thortveitite-type Sc₂Ge₂O₇ was studied in rSCAN, where its computed band gap equals 5.08 eV. AgCd [P4/mmm] was studied in CHGNet 0.3.0 (machine-learned potential), where its volume equals 19.5 Å³/atom. As measured, AgCd (Pm-3m) has a volume of 18.46 Å³/atom (diffraction). the yttrium lutetium scandium oxide YLu₂ScO₆ [P1] was studied in r²SCAN, where its shear modulus (Hill average) equals 72.83 GPa, its Young's modulus (Hill average) equals 190.2 GPa, its Poisson's ratio (Hill average) equals 0.306, its longitudinal speed of sound in a polycrystal equals 6.069 km/s and its transverse speed of sound in a polycrystal equals 3.208 km/s. chalcopyrite ZnGeP2 [I-42d] (-0.5% biaxial strain in the (001) plane) was studied in DD-RSH-CAM, where its computed band gap equals 1.88 eV. As measured, unstrained ZnGeP2 (I-42d) has a band gap of 2.2 eV. Within PBEsol, intermetallic CoCu₂In₂ [P3m1] is found to have a lowest optical phonon at the zone centre (negative if imaginary) of 97.32 cm⁻¹. intermetallic RuPd₃Al₄ [Im-3m] was studied in PBEsol, where its bulk modulus equals 185 GPa. the strontium calcium oxide Sr₃CaO₄ [Pm-3m] (under uniaxial strain of -0.5% in the [001] direction) was studied in r²SCAN (remark: without LO-TO splitting), where its highest zone-center phonon equals 352 cm-1. Within PBEsol, the tin silicide Sn₂Si₃ [Imm2] (under 4.5 GPa) is found to have a computed band gap of 0.00 eV. Within HSE06, the ruthenium palladium nickel germanide RuPd₂NiGe₂ [P-4m2] (under uniaxial strain of +1.5% in the [001] direction) (remark: without LO-TO splitting) is found to have a highest zone-center phonon of 279 cm-1. Within SevenNet-0 (machine-learned potential), SrNi₂B₂N [I4/mmm] is found to have a lowest optical phonon at the zone centre (negative if imaginary) of 115.4 cm⁻¹. SrRuO₄F [C2/m] was studied in HSE06, where its volume equals 19.6 Å³/atom. the lead magnesium tin selenide Pb₂MgSnSe₄ [P2/m] was studied in CHGNet 0.3.0 (machine-learned potential), where its volume equals 27.1 Å³/atom.